Calculated properties

## Hf1 Ni2 Si2 (space group Fmmm, orthorhombic)
MACE-MPA-0 (machine-learned potential) results
mean atomic volume: 13.6 Å3/atom

## NbGa (space group Cmcm), -1.5% biaxial strain in the (010) plane
HSEsol results
mean atomic volume: 15.7 Å3/atom

## Mo2 Nb1 Se2 Te4 (space group P3m1, trigonal), (0001) in-plane biaxial strain of -4.5%
r2SCAN+rVV10 results
mean atomic volume: 23.4 Å3/atom

## B4 C1 O4 (space group I4̄, tetragonal), P = 2.5 GPa
PBEsol results
mean atomic volume: 6.6 Å3/atom

## Ta1 V5 (space group C2/m, monoclinic)
PET-OMat-S (machine-learned potential) results
mean atomic volume: 14.3 Å3/atom

## Ta2O5 (space group C2/m)
PBEsol results
remark: doubtful
mean atomic volume: 17.9 Å3/atom
experiment: Ta2O5 (Pmmm): volume = 12.73 Å³/atom (diffraction)

## Ca4AsP11 (space group P1), -2% biaxial strain in the (100) plane
MACE-MPA-0 (machine-learned potential) results
mean atomic volume: 22.2 Å3/atom

## wolframite-type GaNbO₄
r²SCAN results
mean atomic volume: 10.6 Å3/atom
experiment: GaNbO4 (C2): volume = 12.59 Å³/atom (diffraction)